formula, space group, system, method, remark, result, experimental value
alpha-Bi2O2(SeO3), Aem2, -, "the study of doping limits (r²SCAN+rVV10, against HSE06's band edges)", -, n-type doping limit (E_CBM − E_F) 1.51 eV; E_F − E_V at the p-type doping limit 1.29 eV, -
orthorhombic perovskite YScO3, -, -, r²SCAN0, -, magnetization M 0.00 μB per atom, -
AgAlSnS4, P4322, (100) surface, r2SCAN, -, E_surf 0.52 J m⁻², -
monoclinic Mg2ZnS3, "Cc, no. 9", -, r²SCAN+rVV10, no self-trapped carrier was found, self-trapping energy for holes 0.00 eV, -
hexagonal PaPt2Al(10-12) slab, "P63/mmc, no. 194", -, r2SCAN, -, E_surf 1.68 J m⁻², -
trigonal Lu3SeS2(10-12) slab, "P-3m1, no. 164", -, r2SCAN, "on (10−12), next to Lu", E_TS for H2 dissociation in r2SCAN 0.49 eV, -
tetragonal Mn2Fe4Ga2H(001) slab, "P4/mmm, no. 123", -, RPBE, -, *OH adsorption energy ΔE from RPBE -0.70 eV, -
orthorhombic K2C2O4, "Pbam, no. 55", -, HSE06, -, computed band gap E_g 4.38 eV, -
chalcopyrite CdGeAs2, I-42d, (102) surface, r2SCAN, -, E_surf 0.59 J m⁻², -
CaTm2Se4, P2/m, (111) surface, r2SCAN, "on (111), O next to Tm, H to Se", "DFT-r2SCAN reaction barrier for H2O dissociation from the adsorbed molecular precursor 0.72 eV; E_TS for H2O dissociation in r2SCAN -0.32 eV; energy of dissociatively adsorbed H2O with adjacent fragments, using the r²SCAN functional -0.55 eV", -
monoclinic As4Te3Se3, "Cm, no. 8", -, optB86b-vdW, -, V/N 25.7 Å³ per atom, -
La4ZnTe3, Cmmm, -, r²SCAN+rVV10, -, formation energy -1.43 eV atom⁻¹, -
TaRu, P4/mmm, (112) surface, r2SCAN, -, E_surf 2.45 J m⁻², -
monoclinic Ti3CO(110) slab, "C2/c, no. 15", -, r2SCAN, -, E_surf 1.83 J m⁻², -
triclinic Hg8Cd3CrTe12, "P1, no. 1", -, r²SCAN+rVV10, -, formation energy -0.23 eV atom⁻¹, -
Lu17Al6MoO36, P1, (101) surface, r2SCAN, may be polar, E_surf 1.74 J m⁻², -
Ti2GeSi3, C2221, interstitial O, r2SCAN, -, E_b of one added O atom 1.35 eV; V(host + one O atom) − V(host) 10.7 Å3; difference in total cell magnetic moment (with minus without one interstitial O atom) 0.00 μB, -
trigonal RbNa3Ag8(0001) slab, "P3m1, no. 156", sites: 1, "RPA, on RPBE's structures", relaxed again to a volume 11% larger than its try's, RPA adsorption energy of OH -0.37 eV, -
Ba2Zn2B6O13, P-1, -, r²SCAN+rVV10, -, V/N 11.8 Å³ per atom, "volume 12.04 Å³/atom (300 K, diffraction)"
Pt2In2O7, Fd-3m, -, HSE06, -, computed direct gap E_g^dir 3.83 eV; computed band-gap energy (incl. SOC) 3.59 eV; calculated density 9.87 g/cm^3; energy relative to the most stable decomposition products -106 meV/atom, -
rhombohedral Mg4HgSe5, "R3m, no. 160", -, r²SCAN+rVV10, -, formation energy -1.20 eV atom⁻¹, -
cubic Y2Si2O7, "Fd-3m, no. 227", -, "the study of doping limits (r²SCAN, against HSE06's band edges)", -, n-type doping limit (E_CBM − E_F) 2.051 eV; E_F − E_V at the p-type doping limit 1.50 eV, -
orthorhombic LaYNi10, "Pmmm, no. 47", -, r2SCAN, -, magnetization M 0.30 μB per atom, -
β-YF3, -, calcium dopant on an yttrium site, "the study of a defect (r²SCAN, along one configuration coordinate)", -, FWHM of the defect emission band at room temperature 1.01 eV; HR factor of the defect 49.1, -